At the SOGGA level, Sn7Ge (space group Cm) shows a calculated band gap of 0.0 eV.

According to CAM-B3LYP, Ti3SnO8 (space group C222) has a calculated band gap of 7.0 eV.

At the PBEsol level, Au2CuSn (space group R3m) (-0.5% biaxial strain in the (10-10) plane) shows a calculated band gap of 0.0 eV.

According to HSE06, MgCd2F6 (space group P-31m) has a calculated band gap of 5.8 eV.

At the DD-PBE0 level, indium oxide (In2O3) (space group P6_3/mmc) shows a calculated band gap of 2.7 eV. In the lab, In2O3 (bixbyite, Ia-3) shows a band gap of 2.7 eV (indirect, from optical absorption, approximate).

According to HSE06, Al6NP4As (space group P3m1) has a calculated band gap of 1.0 eV.

According to HSE12s+SOC, ZrCu3S4 (space group P-43m) has a calculated band gap of 0.0 eV.

At the HSE06 level, rubidium hydride (RbH) (space group R3m) shows a calculated band gap of 3.9 eV. As measured, RbH (Fm-3m) has a band gap of 4.91 eV (powder, optical transmission).